{"compound": "Cl2Cu4O", "space_group": "I4/mmm", "method": "GGA-PBEsol", "a-axis length [angstrom]": 3.711, "c lattice constant [angstrom]": 14.59, "ρ [g cm⁻³]": 5.636, "mean nearest-neighbour (NN) spacing [angstrom]": 2.132, "minimum first-shell distance around O [angstrom]": 1.856, "longest O bond length in the first coordination shell [angstrom]": 1.856}
{"compound": "Cu2MnPtS4", "space_group": "I-42m", "method": "MACE-MPA-0 (machine-learned potential)", "minimum optical phonon frequency ω_min at the Γ point (imaginary modes negative) [cm-1]": 45.73}
{"compound": "SnGe", "space_group": "P2/c", "method": "GGA-PBE", "DOS within ~0.2 eV of EF [states/eV per atom]": 0.453, "average band velocity magnitude at EF [10⁵ m/s]": 10.47}
{"compound": "ordered GeS0.5Se0.25Te0.25", "space_group": "I-4m2", "system": "at p = 4 GPa", "method": "LDA", "volume [Å³/atom]": 20}
{"compound": "B-tantalum pentoxide", "system": "(010) biaxial strain, ε = +0.75%", "method": "r²SCAN", "harmonic mean of the directional hole effective masses [m_0]": 3.170, "elastic strain energy [meV atom⁻¹]": 1.036, "average in-plane stress (tensile positive) [GPa]": 2.089}
{"compound": "BiSSbTe2", "system": "ultrathin sheet", "method": "LDA", "remark": "without LO-TO splitting", "highest Γ-point phonon frequency [cm-1]": 225}
{"compound": "Cs2FBr", "space_group": "P4/mmm", "method": "GGA-PBE", "minimum optical phonon frequency ω_min at the Γ point (imaginary modes negative) [cm-1]": -61.15, "average ε∞": 2.795, "long-wavelength refractive index n∞ averaged over polarisation directions": 1.672, "refractive index difference ne − no": -0.003}
{"compound": "tetragonal TlInTe2", "space_group": "I4/mcm", "method": "LDA", "calculated lowest direct band-gap energy E_dir [eV]": 0.647}
{"compound": "Ge7Pb", "space_group": "Pmm2", "method": "GGA-PBEsol", "formation enthalpy [eV/atom]": 0.1}
{"compound": "HfPt2SSe5", "system": "sheet, +2% uniaxial strain along a shortest lattice vector, other dimensions held", "method": "HSE06@PBE", "remark": "doubtful", "ionization potential [eV]": 6.0}
{"compound": "AlBaGaTe4", "space_group": "I222", "method": "MACE-MPA-0 (machine-learned potential)", "formation enthalpy [eV/atom]": -0.9}
{"compound": "ordered CdS0.5Te0.5", "space_group": "P3m1", "system": "(0001) biaxial strain, ε = +1%", "method": "Stillinger-Weber (force field)", "volume [Å³/atom]": 30}
{"compound": "dicalcium nitride", "space_group": "R-3m", "method": "LDA", "DOS within ~0.2 eV of EF [states/eV per atom]": 0.290, "average band velocity magnitude at EF [10⁵ m/s]": 4.700}
{"compound": "iron selenide", "space_group": "Fm-3m", "method": "rev-vdW-DF2", "remark": "not the ground state", "magnetic moment [μB per atom]": 1.5}
{"compound": "palladium selenite", "system": "ultrathin sheet, -1.5% in-plane biaxial strain", "method": "r²SCAN", "electron affinity (EA) [eV]": 4.0}
{"compound": "Cd4Ni", "space_group": "I4/mmm", "method": "GGA-PBEsol", "ρ [g cm⁻³]": 7.930, "mean nearest-neighbour (NN) spacing [angstrom]": 2.610, "a-axis length [angstrom]": 4.248, "c lattice constant [angstrom]": 11.80, "average nearest-neighbor distance at the 8-coordinate Cd site [angstrom]": 2.892}
{"compound": "Cu6GaBi", "space_group": "P-6m2", "system": "+1% biaxial strain in the (0001) plane", "method": "GGA-PBE", "volume [Å³/atom]": 15}
{"compound": "ClInLiP", "space_group": "R3m", "method": "r²SCAN", "average electron effective mass [m_0]": 0.47}
{"compound": "AgGa6Pd", "space_group": "P4/mmm", "method": "GGA-PBE", "volume [Å³/atom]": 19}
{"compound": "CaCu5-type LaNi5", "space_group": "P6/mmm", "system": "+1.6% biaxial strain in the (0001) plane", "method": "PET-OMat-S (machine-learned potential)", "volume [Å³/atom]": 14, "measured": "unstrained LaNi5 (P6/mmm): volume 14.42 Å³/atom (diffraction)"}
{"compound": "AlCu", "space_group": "P-1", "method": "r²SCAN", "a-axis length [angstrom]": 4.074, "length of lattice vector b [angstrom]": 6.318, "c lattice constant [angstrom]": 6.318, "ρ [g cm⁻³]": 5.499, "mean nearest-neighbour (NN) spacing [angstrom]": 2.446, "minimum first-shell distance around Cu [angstrom]": 2.383, "measured": "AlCu (body-centered orthorhombic): density 5.13 g/cm³"}
{"compound": "HfO4S4Sn3", "space_group": "Cmmm", "method": "GGA-PBE", "formation enthalpy [eV/atom]": -1.1}
{"compound": "AlB2-type yttrium diboride", "space_group": "P6/mmm", "method": "GGA-PBEsol", "DOS within ~0.2 eV of EF [states/eV per atom]": 0.331, "average band velocity magnitude at EF [10⁵ m/s]": 6.002, "arithmetic mean of the Voigt and Reuss shear moduli [GPa]": 161.6, "isotropic Young's modulus in the Voigt–Reuss–Hill (VRH) scheme [GPa]": 369.8, "c11 [GPa]": 384.4, "c12 [GPa]": 46.71}
{"compound": "N2O3Zr3", "space_group": "Cmc2_1", "method": "HSE06@PBE", "calculated lowest direct band-gap energy E_dir [eV]": 4.358}